Relaxed structures from a DFT study of InSb (F-43m) with Te on 6.25% of the Sb sites (9.0×10²⁰ cm⁻³); periodic array of neutral dopants, at the undoped r2SCAN+rVV10 lattice

They can include metastable forms, forms that only their symmetry keeps from distorting, and reference structures, such as a clean host or a free molecule. Many lattices were held, and may come from another functional.

A doped cell (In16Sb15Te), relaxed in r2SCAN on the undoped crystal's lattice:
{"group": "I-43m", "cell": {"a": 13.041}, "sites": [["In", "8c", 0.1296, 0.1296, 0.8704], ["In", "24g", 0.1241, 0.3751, 0.6249], ["Sb", "6b", 0, 0, 0.5], ["Sb", "24g", 0.0017, 0.2504, 0.2504], ["Te", "2a", 0, 0, 0]]}
